Crystal & Space group & Functional & Result & observed \\
\hline
Y2Ni4AlSi3 & #115 & r²SCAN & first-neighbor distance r(Ni–Si) 2.29 Å; first-neighbor distance r(Ni–Al) 2.37 Å; first-neighbor distance r(Y–Ni) 3.01 Å & - \\
TiNi6Al & P4/mmm & r²SCAN & volume 11.2 Å³/atom & - \\
La2NbN3 & #15 & r²SCAN & volume 16.6 Å³/atom & - \\
La2Au5Al3 & #72 & r²SCAN & average QTAIM charge of La 1.67 e; average QTAIM charge of Au -1.66 e; average QTAIM charge of Al 1.65 e & - \\
CuC8H16S4Br & #79 & r²SCAN+rVV10 & 3d-projected electron count per Cu site in the occupied bands 9.8; occupied Cu 3d band center relative to the valence band maximum -1.33 eV; 2p-projected electron count per C site in the occupied bands 3.2; 1s-projected electron count per H site in the occupied bands 0.6; occupied H 1s band center relative to the valence band maximum -6.95 eV; 3p-projected electron count per S site in the occupied bands 4.1 & - \\
HfNi4Zn & F-43m & r²SCAN & CIE L* 78; CIE a* 6; b* 4; metric chroma C*ab 7 & - \\
Ta2RhPd6 & C2/m & r²SCAN & wavelength of the reflectance dip 510 nm; reflectance at the dip minimum 55 % & - \\
Cu3Au-type HfPt3 & - & r²SCAN & volume 16.1 Å³/atom & HfPt3 (P63/mmc): volume 15.83 Å³/atom (diffraction) \\